BiSbTe$_{3}$ in R3m; HSE06+D3; calculated energy band gap 0.42 eV
Rh$_{3}$SrB$_{2}$ in P6/mmm; r2SCAN meta-GGA; calculated energy band gap 0.00 eV
defect stannite ZnIn2Se4 in I-42m; HSE06 hybrid DFT; calculated energy band gap 1.81 eV [experiment: ZnIn2Se4 (I-42m): band gap 1.82 eV (film, 293 K, optical absorption)]
copper(I) bromide-IV in P4/nmm; HSE06 hybrid DFT; calculated energy band gap 2.49 eV [experiment: CuBr (F-43m): band gap 3.0 eV]
CuLiK$_{2}$F$_{6}$ in Fm-3m; r2SCAN meta-GGA; calculated energy band gap 1.96 eV
SnHfSrRaO$_{6}$ in Pmmm; HSE06 hybrid DFT; calculated energy band gap 5.08 eV
sodium yttrium fluoride in P4/mmm; r2SCAN meta-GGA; calculated energy band gap 7.78 eV
In$_{2}$SiF$_{6}$ in P-3m1; DD-r²SCANH with spin-orbit coupling; calculated energy band gap 5.96 eV